AgHgAsS3 (Cc): theory against experiment

Density: calculated: HSE06 5.74 g/cm³; r2SCAN+rVV10 6.05 g/cm³; PBE 5.616 g/cm³; r2SCAN 5.85 g/cm³ | experiment: 6.15 g/cm³ (laffittite, calculated from lattice parameters, X-ray); 6.11 g/cm³ (laffittite)
Volume: calculated: HSE06 23.13 Å³/atom; optB88-vdW 23.02 Å³/atom; r2SCAN+D3(BJ) 21.94 Å³/atom; SevenNet-0 (machine-learned potential) 23.99 Å³/atom; PBEsol 21.49 Å³/atom; PET-OMAD-S (machine-learned potential) 21.5 Å³/atom; PET-OMat-S (machine-learned potential) 23.61 Å³/atom; LDA 20.61 Å³/atom; MACE-MPA-0 (machine-learned potential) 23.7 Å³/atom; r2SCAN+rVV10 21.95 Å³/atom; r2SCAN 22.67 Å³/atom; PBE 23.63 Å³/atom; SevenNet-l3i5 (machine-learned potential) 23.86 Å³/atom; PET-MAD-S 1.6 (machine-learned potential) 22.8 Å³/atom | experiment: 21.86 Å³/atom (diffraction)
Band gap: calculated: mBJ 1.78 eV; LAK 1.68 eV; r2SCAN+D3(BJ) 1.45 eV; r2SCAN 1.48 eV; LDA 1.13 eV; TASK 1.79 eV; PBE0@PBE 2.71 eV; optB88-vdW 1.02 eV; r2SCAN+rVV10 1.42 eV; HSE06 2.08 eV; PBE 1.19 eV; rVV10 1.21 eV; PBEsol 1.09 eV; GW (G0W0 from r2SCAN) 2.11 eV | experiment: 1.9 eV (optical gap, at an unstated temperature)